Sb3Se2 (R-3m), under biaxial strain of -1.2% in the (0001) plane
functional: PBEsol
remark: without LO-TO splitting
top optical phonon: 177 cm⁻¹

CsCl-type cesium hydride
functional: r2SCAN
remark: without LO-TO splitting
top optical phonon: 351 cm⁻¹

Na2CaO2 (P-3m1)
functional: PBEsol
remark: without LO-TO splitting
top optical phonon: 408 cm⁻¹

Y3LuCo4 (Cm), at 2.5 GPa
functional: r2SCAN
remark: without LO-TO splitting
top optical phonon: 278 cm⁻¹

rutile molybdenum dioxide
functional: SevenNet-l3i5 (machine-learned potential)
remark: without LO-TO splitting
top optical phonon: 816 cm⁻¹
expt.: MoO2 (monoclinic, P21/c): highest zone-centre phonon = 740 cm⁻¹ (film, Raman spectroscopy)

Sr2ScO3Cl (P4/nmm), +3% [110] uniaxial strain, lateral dimensions fixed
functional: PBEsol
remark: without LO-TO splitting
top optical phonon: 649 cm⁻¹

CdCN2 (I-4m2)
functional: PET-OMat-S (machine-learned potential)
remark: without LO-TO splitting
top optical phonon: 2053 cm⁻¹

Cu2InAlS4 (I-42m), uniaxial [001] strain of -4.5%
functional: PET-OMAD-S (machine-learned potential)
remark: without LO-TO splitting
top optical phonon: 442 cm⁻¹

PbSnTe2 (R3m), uniaxial [1-100] strain of +1.2%
functional: LDA
remark: without LO-TO splitting
top optical phonon: 139 cm⁻¹
expt.: unstrained Pb0.5Sn0.5Te (alloy, cubic rocksalt, Fm-3m): highest zone-centre phonon = 41.13 cm⁻¹ (300 K, inelastic neutron scattering)

Zr2InN (P63/mmc)
functional: PET-OMAD-S (machine-learned potential)
remark: without LO-TO splitting
top optical phonon: 518 cm⁻¹

Ta2SiGe (P2/m)
functional: HSE06
remark: without LO-TO splitting
top optical phonon: 383 cm⁻¹

InAlAsSb (Pmm2)
functional: HSE06
remark: without LO-TO splitting
top optical phonon: 343 cm⁻¹